Calculated properties

trigonal cadmium zinc selenide CdZn5Se6 in P3m1
functional: PBEsol
remark: without LO-TO splitting
top zone-centre optical mode: 242 1/cm

AgO4I in I-42m, -1% biaxial strain in the (001) plane
functional: MACE-MPA-0+D3(BJ) (machine-learned potential)
remark: doubtful: it relaxed to a cell whose proportions differ from the given one's by over 8%; without LO-TO splitting
top zone-centre optical mode: 744 1/cm

Sn3Ge7 in R3m
functional: PET-OMat-S (machine-learned potential)
remark: without LO-TO splitting
top zone-centre optical mode: 254 1/cm

rhombohedral elemental antimony, at 8 GPa
functional: MACE-MPA-0 (machine-learned potential)
remark: doubtful; without LO-TO splitting
top zone-centre optical mode: 80 1/cm
lab value: Sb (R-3m): highest zone-centre phonon = 150 cm⁻¹ (at room temperature, by Raman spectroscopy, on crystalline antimony of 99.999% purity)

orthorhombic Ti2W5 intermetallic in Fmmm
functional: PET-OMAD-S (machine-learned potential)
remark: without LO-TO splitting
top zone-centre optical mode: 243 1/cm

1T-HfS2 in P-3m1
functional: LDA
remark: without LO-TO splitting
top zone-centre optical mode: 336 1/cm
lab value: highest zone-centre phonon = 336 cm⁻¹ (single crystal, Raman scattering)

orthorhombic Zn4S2SeTe in Pmm2
functional: MACE-MPA-0 (machine-learned potential)
remark: without LO-TO splitting
top zone-centre optical mode: 280 1/cm

tetragonal Y6InC2Pb in P4/mmm
functional: PET-OMAD-S (machine-learned potential)
remark: without LO-TO splitting
top zone-centre optical mode: 494 1/cm